Cu7LaO12 (space group Im-3, cubic), neutral La-on-Cu antisite (6-fold site), 40-atom supercell, elemental reference states
functional: GGA-PBEsol
formation energy: -4.27 eV

NiRu2Nb (space group P4/mmm, tetragonal), Ti incorporated on the Nb sublattice, sublattice concentration 1/8
functional: r2SCAN+SOC
density of states within about 0.4 eV of the Fermi level: 0.798 states/eV per atom

wurtz-stannite ZnCu2SiS4, Cd incorporated on the Si sublattice, sublattice concentration 1/4
functional: r2SCAN+D4+SOC
substitution energy: 1.76 eV

AlGa3PAs3 (space group Pmm2, orthorhombic), Zn incorporated on the Al sublattice, sublattice concentration 1/4
functional: r²SCAN
remark: doubtful
substitution energy: 1.16 eV

TiZr2HfTe8 (space group P2/m, monoclinic), Br incorporated on the Te sublattice (next to 1 Ti and 2 Zr), sublattice concentration 1/16
functional: r2SCAN+D3(BJ)
lattice constant a: 6.717 Å
lattice constant b: 7.844 Å
lattice constant c: 6.803 Å
mean distance from the doped site to its 3 nearest neighbours: 2.842 Å
change in volume per atom: 0.053 %

V3W3Cr2 (space group Immm)
functional: PET-OMat-S (machine-learned potential)
lowest optical phonon at the zone centre (negative if imaginary): 124.5 cm⁻¹

YCuOSe (space group P4/nmm), Zn substituting for Cu, 1 in 8
functional: optB86b-vdW
remark: doubtful: it includes the strain energy of another functional's geometry
substitution energy: 1.11 eV

IrBaO3 (space group C2/c, monoclinic), Br incorporated on the O sublattice (site 5 of 5), sublattice concentration 1/18
functional: HSE
remark: doubtful: it includes the strain energy of another functional's geometry
substitution energy: 2.52 eV

BiHf4AsP2 (space group P-6m2, hexagonal), (11-20)-oriented surface, thickness t = 5.6 Å
functional: r²SCAN
surface energy: 1.59 J/m2

ZnCd6MgSe8 (space group I-4m2, tetragonal), neutral vacancy on the Cd sublattice, 32 atoms/cell
functional: LDA
remark: doubtful
net spin moment of the cell: 0.282 μB
largest spin moment on one atom: 0.039 μB

Sn4TaS5Se5 (space group Cm, monoclinic), freestanding sheet, number of layers: 2
functional: rVV10
remark: doubtful
work function: 5.60 eV

PtHf2Se3Te3, S incorporated on the Se sublattice (site 2 of 3) in a sheet, sublattice concentration 1/9
functional: HSE
remark: doubtful: it includes the strain energy of another functional's geometry
substitution energy: -0.22 eV

Zn2CdMgSi2O8 (space group Pm, monoclinic)
functional: GGA-PBEsol
mean electronic relative permittivity: 4.131
long-wavelength refractive index (mean over directions): 2.032

InAuBa2O4 (space group P4/mmm, tetragonal), neutral vacancy on the Au sublattice, 32-atom supercell, elemental reference states
functional: MACE-MPA-0 (machine-learned potential)
formation energy: 1.06 eV

Ti4Pb2O9F2 (space group C2/m, monoclinic), neutral vacancy on the Pb sublattice, 34 atoms/cell
functional: r2SCAN+rVV10
calculated widest gap near the Fermi level: 1.388 eV
calculated gap between filled and empty levels: 1.357 eV
observed: undoped Ti4Pb2O9F2 (C2/m): band gap = 3.0 eV (powder, UV-visible diffuse reflectance)

K6O2Se (space group P-31m, trigonal), (11-20)-oriented surface, thickness t = 3.4 Å
functional: HSE
electron affinity: 1.27 eV

Mg3Cd3STe5 (space group P3m1), neutral Cd interstitial, 48-atom cell
functional: RS-DDH
calculated widest gap near the Fermi level: 1.157 eV
calculated gap between filled and empty levels: 1.157 eV

VUC2 (space group Pnma, orthorhombic), (100)-oriented surface, thickness t = 5.5 Å
functional: PBEsol+SOC
surface energy: 3.40 J/m2

Ta5HfC6 (space group P-3m1, trigonal), neutral vacancy on the Hf sublattice, 48-atom supercell, elemental reference states
functional: r²SCAN
formation energy: 5.90 eV

SnGe5SeTe5 (space group Pm), Bi substituting for Sn, 1 in 4
functional: r²SCAN
lattice constant a: 7.826 Å
lattice constant b: 4.203 Å
lattice constant c: 10.37 Å
mean distance from the doped site to its 6 nearest neighbours: 3.170 Å
change in volume per atom: 0.114 %

CoC4N2H4Cl2, sheet
functional: PBEsol+SOC
largest spin moment on one atom: 2.504 μB
largest orbital moment on one atom, in size: 0.345 μB

Ti3GeN2 (space group P63/mmc), C substituting for N, 1 in 16
functional: HSE
density of states within about 0.4 eV of the Fermi level: 0.324 states/eV per atom

ordered Si0.5Ge2.5C2 (space group Cm, monoclinic)
functional: r²SCAN
mean distance from Ge to its 2 nearest neighbours: 2.076 Å
mean distance from Si to its 2 nearest neighbours: 1.910 Å

skutterudite Ru4PrAs12, Ir incorporated on the Ru sublattice, sublattice concentration 1/8
functional: r²SCAN
density of states within about 0.4 eV of the Fermi level: 0.537 states/eV per atom
spin polarisation near the Fermi level: 41.74 %
net spin moment of the cell: 3.804 μB
largest spin moment on one atom: 2.080 μB

MoTi8Si3C3 (space group Cmcm, orthorhombic), distant pair
functional: LDA
remark: doubtful: it includes the strain energy of another functional's geometry
interaction energy of the pair (negative for attraction): 0.169 eV

UPO4Cl (space group Cmcm, orthorhombic)
functional: HSE
largest spin moment on one atom: 1.664 μB

16H polytype of CdI2 (space group P6_3mc, hexagonal)
functional: HSE12s
calculated band gap: 3.31 eV
observed: CdI2 (phase not stated): band gap = 3.5 eV

Ni5SnAs2, (001) film, about 11 Å thick (on the ordered crystal's own axes)
functional: HSE
calculated band gap: 0.00 eV

ZnFe4W (space group F-43m, cubic), neutral vacancy on the Zn sublattice, 24 atoms/cell
functional: PBEsol+DMFT
largest lasting moment of a d shell in the paramagnet: 1.001 μB
largest instantaneous moment of a d shell: 2.014 μB

Nb4Ba3O12 (space group Im-3m, cubic), neutral vacancy on the O sublattice, 38 atoms/cell
functional: PBEsol+DMFT
largest lasting moment of a d shell in the paramagnet: 0.266 μB
largest instantaneous moment of a d shell: 1.512 μB

Ga2BAs3 (space group I-4m2, tetragonal), (100)-oriented surface, thickness t = 7.5 Å
functional: HISS
calculated band gap: 1.06 eV

Ta3W2Mo2 (space group P-1), (010) surface, 11.9 Å film
functional: TM
work function: 4.21 eV